Calculated properties

[DFT (PBEsol)] AgPt7 [Fm-3m]: density ρ = 20.24 g/cm^3, nearest-neighbor distance averaged over all atoms = 2.775 Å, a-axis length = 7.849 Å, mean Ag-site bond distance (CN = 12) = 2.775 Å
[DFT (PBEsol)] monoclinic Zn₂SbAsO₇ [C2/m, #12]: density ρ = 5.207 g/cm^3, nearest-neighbor distance averaged over all atoms = 1.836 Å, a-axis length = 10.80 Å, unit-cell parameter b = 8.796 Å, c lattice constant = 6.497 Å, angle β between the conventional lattice vectors a and c = 114.8 °
[DFT (PBEsol)] orthorhombic TiTa₂NbO₈ [Immm, #71]: density ρ = 7.654 g/cm^3, nearest-neighbor distance averaged over all atoms = 2.009 Å, a-axis length = 5.883 Å, unit-cell parameter b = 6.782 Å, c lattice constant = 6.858 Å, mean Ta-site bond distance (CN = 6) = 2.026 Å
[DFT (PBE)] L12 Fe₃Pd, antiferromagnetic order between adjacent (111) planes: density ρ = 9.012 g/cm^3, nearest-neighbor distance averaged over all atoms = 2.598 Å
[DFT (PBEsol)] trigonal NbTiN₂ [P3m1, #156]: density ρ = 5.685 g/cm^3, nearest-neighbor distance averaged over all atoms = 1.960 Å, a-axis length = 3.168 Å, c lattice constant = 5.671 Å, mean Ti-site bond distance (CN = 4) = 1.958 Å
[DFT (PBE)] monoclinic LuAg₂NiO₄ [C2/m, #12]: density ρ = 7.805 g/cm^3, nearest-neighbor distance averaged over all atoms = 2.037 Å, a-axis length = 12.58 Å, unit-cell parameter b = 3.265 Å, c lattice constant = 5.365 Å, angle β between the conventional lattice vectors a and c = 97.52 °
[r2SCAN meta-GGA] Ge2Sb2S5 [Cm]: density ρ = 4.220 g/cm^3, nearest-neighbor distance averaged over all atoms = 2.484 Å, a-axis length = 12.28 Å, unit-cell parameter b = 5.477 Å, c lattice constant = 8.614 Å, angle β between the conventional lattice vectors a and c = 131.8 °
[DFT (PBEsol)] rhombohedral ordered Cd₀.₅Zn₀.₅Te [R3m, #160]: density ρ = 5.786 g/cm^3, nearest-neighbor distance averaged over all atoms = 2.679 Å, a-axis length = 4.435 Å, c lattice constant = 21.89 Å, mean Te-site bond distance (CN = 4) = 2.725 Å
[DFT-LDA] La2RuMnO6 [Fm-3m]: density ρ = 7.810 g/cm^3, nearest-neighbor distance averaged over all atoms = 2.043 Å, a-axis length = 7.666 Å, mean Ru-site bond distance (CN = 6) = 1.971 Å
[DFT (PBE)] HgAs2O6 [P-31m]: density ρ = 6.814 g/cm^3, nearest-neighbor distance averaged over all atoms = 1.930 Å, a-axis length = 4.956 Å, c lattice constant = 5.114 Å, mean Hg-site bond distance (CN = 6) = 2.414 Å; vs experiment: a = 4.85, c = 4.985 Å (293 K, diffraction)
[DFT (PBE)] rhombohedral PtPdMn₄ [R3̄m, #166] (remark: not the ground state): density ρ = 8.488 g/cm^3, nearest-neighbor distance averaged over all atoms = 2.532 Å, a-axis length = 4.673 Å, c lattice constant = 16.18 Å, mean Mn-site bond distance (CN = 8) = 2.727 Å
[DFT (PBEsol)] tetragonal ordered SnCd₀.₅Zn₀.₅O₂ [P4/mmm, #123]: density ρ = 7.209 g/cm^3, nearest-neighbor distance averaged over all atoms = 2.374 Å, a-axis length = 4.821 Å, c lattice constant = 4.749 Å, mean Sn-site bond distance (CN = 6) = 2.399 Å
[DFT (PBEsol)] CsCl-type FeAl, uniaxially strained by -2% along [001]: density ρ = 6.004 g/cm^3, nearest-neighbor distance averaged over all atoms = 2.460 Å, shortest Al–neighbor distance in the first coordination shell = 2.460 Å, distance from aluminum to the furthest atom in its first coordination sphere = 2.460 Å, mean lateral strain ε_lat = 0.699 %; vs experiment: unstrained FeAl (ordered bcc, Pm-3m): density = 5.37 g/cm³
[DFT (PBE)] Ca2CdZnO4 [Pm]: density ρ = 4.143 g/cm^3, nearest-neighbor distance averaged over all atoms = 2.123 Å, a-axis length = 5.624 Å, unit-cell parameter b = 3.654 Å, c lattice constant = 6.280 Å, angle β between the conventional lattice vectors a and c = 90.03 °
[PBE+D3(BJ)] hexagonal VWSe₄ [P6̄m2, #187]: density ρ = 7.809 g/cm^3, nearest-neighbor distance averaged over all atoms = 2.507 Å, a-axis length = 3.284 Å, c lattice constant = 12.54 Å, mean V-site bond distance (CN = 6) = 2.480 Å
[DFT (PBEsol)] InBPAs [R3m]: density ρ = 5.014 g/cm^3, nearest-neighbor distance averaged over all atoms = 2.141 Å, a-axis length = 3.739 Å, c lattice constant = 19.00 Å, mean B-site bond distance (CN = 4) = 2.172 Å
[r2SCAN meta-GGA] α-MnAs: density ρ = 6.215 g/cm^3, nearest-neighbor distance averaged over all atoms = 2.591 Å, a-axis length = 3.746 Å, c lattice constant = 5.711 Å, mean As-site bond distance (CN = 6) = 2.591 Å; vs experiment: density = 6.18 g/cm³, a = 3.72, c = 5.7 Å (NiAs type, composition may deviate from nominal)
[PBE+D3(BJ)] rhombohedral ReSeTe [R3m, #160]: density ρ = 10.23 g/cm^3, nearest-neighbor distance averaged over all atoms = 2.581 Å, a-axis length = 3.298 Å, c lattice constant = 20.30 Å, mean Re-site bond distance (CN = 6) = 2.623 Å
[DFT (PBE)] orthorhombic TiSiO₄ [Pmma, #51]: density ρ = 1.863 g/cm^3, nearest-neighbor distance averaged over all atoms = 1.687 Å, a-axis length = 5.480 Å, unit-cell parameter b = 5.676 Å, c lattice constant = 8.019 Å, mean Ti-site bond distance (CN = 4) = 1.807 Å
[DFT (PBEsol)] orthorhombic KBiHf₂O₆ [Amm2, #38]: density ρ = 8.249 g/cm^3, nearest-neighbor distance averaged over all atoms = 2.136 Å, a-axis length = 8.260 Å, unit-cell parameter b = 5.772 Å, c lattice constant = 5.920 Å, mean Bi-site bond distance (CN = 11) = 2.798 Å
[DFT (PBEsol)] Ge4S5Te3 [Cm]: density ρ = 5.322 g/cm^3, nearest-neighbor distance averaged over all atoms = 2.506 Å, a-axis length = 12.10 Å, unit-cell parameter b = 7.023 Å, c lattice constant = 7.408 Å, angle β between the conventional lattice vectors a and c = 124.2 °
[DFT (PBEsol)] trigonal BeCdZnSe₃ [P3m1, #156]: density ρ = 5.249 g/cm^3, nearest-neighbor distance averaged over all atoms = 2.364 Å, a-axis length = 3.956 Å, c lattice constant = 9.892 Å, mean Be-site bond distance (CN = 4) = 2.328 Å
[r2SCAN meta-GGA] TaNbC [P3m1]: density ρ = 11.32 g/cm^3, nearest-neighbor distance averaged over all atoms = 2.192 Å, a-axis length = 3.123 Å, c lattice constant = 4.964 Å, mean Nb-site bond distance (CN = 3) = 2.202 Å
[DFT (PBEsol)] wurtzite SnC [P63mc]: density ρ = 6.823 g/cm^3, nearest-neighbor distance averaged over all atoms = 2.176 Å, a-axis length = 3.554 Å, c lattice constant = 5.818 Å, mean Sn-site bond distance (CN = 4) = 2.178 Å